First-principles data

We ran DFT (PBEsol) on the (11-20) surface plane of BAlN2 (#156) (4.3 Å thick film) and found that its calculated bandgap energy is 1.84 eV.

When a sheet of In2SeS (R3m) (3 layers) is calculated with PBE0@PBE, the calculated bandgap energy is 2.09 eV.

When HfGeZrTiO8 (#3) is calculated with DFT (PBE), the calculated bandgap energy is 2.88 eV.

When the (100) surface plane of barium monosilicide (BaSi) (#63) (9.9 Å thick film) is calculated with BLYP, the calculated bandgap energy is 0.00 eV.

When PdNiIn3 (#156) is calculated with DFT (PBEsol), the calculated bandgap energy is 0.00 eV.

When KYS2 (#166) is calculated with hybrid DFT (HSE06), the calculated bandgap energy is 3.36 eV. Measurements on KYS2 (R-3m) find an optical gap of 4.01 eV (at room temperature, from photoluminescence excitation spectra, on an Eu-doped single crystal).

We ran HSE06+D3(BJ) on indium(II) selenide (InSe) (#8) and found that its calculated bandgap energy is 1.03 eV. When InSe (γ, R3m) is measured, the band gap is 1.29 eV.

We ran DFT (PBEsol) on Na4Mg4SbP3 (#8) and found that its calculated bandgap energy is 0.15 eV.

When InGa5Al3Sb3As6 (#157) is calculated with PBE+D3(BJ) (remark: doubtful: the gap is so narrow that the bands may be crossed or inverted), the calculated bandgap energy is 0.08 eV.

We ran hybrid DFT (HSE06) on double perovskite Cs2AgInBr6 (Fm-3m) and found that its calculated bandgap energy is 1.17 eV. As measured, Cs2AgInBr6 (Fm-3m) has an optical gap of 2.36 eV (powder, diffuse reflectance).

When the (110) surface plane of α-dilithium oxide (11.5 Å thick film) is calculated with DFT (PBEsol), the calculated bandgap energy is 3.56 eV. As measured, bulk Li2O (Fm-3m) has a band gap of 8.0 eV (single crystal).

When SnPtS2Se2 (P2/m) is calculated with GLLB-SC, the calculated bandgap energy is 1.17 eV.